* B2 VRu (Pm-3m), +3% biaxial strain in the (110) plane: r2SCAN atomic volume 13.7 Å^3/atom [measured: unstrained VRu (Pm-3m): volume = 13.37 Å³/atom (diffraction)]